DFT results

| formula | symmetry | system | method | remark | result | measured |
|---|---|---|---|---|---|---|
| Lu2Zn2AsSbO2 | P4mm | - | PET-MAD-S 1.6 (machine-learned potential) | - | shear modulus (Hill average) 33.90 GPa; Young's modulus (Hill average) 88.87 GPa; elastic constant C11 161.9 GPa; elastic constant C12 54.70 GPa; elastic constant C13 42.31 GPa; elastic constant C33 114.7 GPa | - |
| Mg2C3 (dimagnesium tricarbide) | C2/m | - | HSE06 | - | volume 10.8 Å³ per atom | - |
| BaMn2Bi2 | I4/mmm | under 0.5 GPa | SevenNet-0 (machine-learned potential) | doubtful: it relaxed to a cell whose proportions differ from the given one's by over 8% | lowest optical phonon at the zone centre (negative if imaginary) 43.11 cm⁻¹ | - |
| rock-salt strontium monoxide | Fm-3m | -0.8% (001) biaxial strain | r2SCAN | - | static permittivity 16.5 | unstrained SrO (Fm-3m): static permittivity = 13.3 (273 K, dielectric measurement at 2 MHz) |
| Ag2CdGeSe2S2 | P1 | - | HSE06 | - | volume 25.0 Å³ per atom | - |
| TiV2 | I4/mmm | - | N12 | - | volume 14.1 Å³ per atom | - |
| KYLuF7 | Amm2 | - | r2SCAN | - | mean electronic relative permittivity 2.089; long-wavelength refractive index (mean over directions) 1.445 | - |
| caesium silver bismuth chloride double perovskite | Fm-3m | -2.4% (001) biaxial strain | rev-vdW-DF2 | - | volume 30.9 Å³ per atom | unstrained Cs2AgBiCl6 (Fm-3m): volume = 31.43 Å³/atom (293 K, diffraction) |
| In3Zn | Pm-3m | - | r²SCAN+D3(BJ)-ATM | - | energy of formation 0.10 eV per atom | - |
| MgSiN2 (magnesium silicon nitride) | Cm | - | LDA | doubtful: it includes the strain energy of another functional's geometry | energy of formation -1.38 eV per atom | - |
| BaRuPb2O6 | R-3 | - | OFR2 | - | density of states within about 0.2 eV of the Fermi level 0.303 states/eV per atom; spin polarisation near the Fermi level 63.08 %; largest spin moment on one atom 1.319 μB | - |
| Mn2Bi | P4/nmm | - | HSE06 | not the ground state; doubtful | bulk modulus 53 GPa | - |
| BSi2As | I-42d | -0.75% (001) biaxial strain | PBEsol | - | volume 16.0 Å³ per atom | - |
| CrAl4 | Im-3m | - | HISS | - | volume 17.6 Å³ per atom | - |
| Li2BaAsP | I4mm | - | r2SCAN | - | mean electron mass 0.41 electron masses | - |
| GeSnO4 | P2/c | - | PBEsol | - | elastic Debye temperature 586.5 K | - |